{"formula": "ordered Zr0.25Ti0.75O2", "sg": "P2", "xc": "SCAN", "hole mass (harmonic mean over directions) [m_e]": 2.181}
{"formula": "scandium niobium boride (ScNbB4)", "sg": "P6/mmm", "xc": "DFT (LDA)", "volume [Å³ per atom]": 9.1}
{"formula": "TiNb3Co4", "sg": "P4/mmm", "case": "+1% biaxial strain in the (001) plane", "xc": "PW91", "net moment [μB per atom]": 0.76}
{"formula": "FeCo2Ni", "sg": "P4/mmm", "case": "+1% biaxial strain in the (100) plane, other dimensions held", "xc": "revTPSS", "net moment [μB per atom]": 1.64}
{"formula": "niobium phosphide (NbP)", "sg": "I41md", "case": "+3% biaxial strain in the (110) plane", "xc": "DFT-PBE", "remark": "without LO-TO splitting", "top optical phonon [cm⁻¹]": 360, "measured": "unstrained NbP (I41md): highest zone-centre phonon 391 cm⁻¹ (single crystal, Raman at room temperature)"}
{"formula": "tantalum oxide (Ta2O5)", "sg": "Pmmn", "case": "+2% biaxial strain in the (100) plane", "xc": "DFT-PBEsol", "longest distance from Ta to its first shell of neighbours [Å]": 2.241, "strain normal to the (100) plane [%]": -1.542}
{"formula": "zirconium bromide (ZrBr3)", "sg": "P63/mcm", "xc": "optB88-vdW", "theoretical band gap [eV]": 0.00}
{"formula": "cadmium iodide (CdI2)", "case": "sheet", "xc": "DFT-PBEsol", "lattice constant a [Å]": 4.217, "mean distance to the nearest neighbour [Å]": 2.972, "height between the outermost atoms [Å]": 3.408}
{"formula": "ordered Cd0.5Zn0.5F2", "case": "sheet", "xc": "rSCAN", "theoretical smallest direct gap [eV]": 4.626}
{"formula": "gallium phosphide (GaP)", "sg": "P-6m2", "xc": "DFT (LDA)", "volume [Å³ per atom]": 16.9, "measured": "GaP (F-43m): volume 20.24 Å³/atom (diffraction)"}
{"formula": "lithium titanium tungsten oxide (Li2TiWO6)", "sg": "P4/m", "xc": "DFT (r2SCAN)", "volume [Å³ per atom]": 10.6}
{"formula": "ordered Sc0.8Al0.2N", "sg": "I4/mmm", "case": "+2% uniaxial strain along [100]", "xc": "DFT-PBE", "volume [Å³ per atom]": 11.1}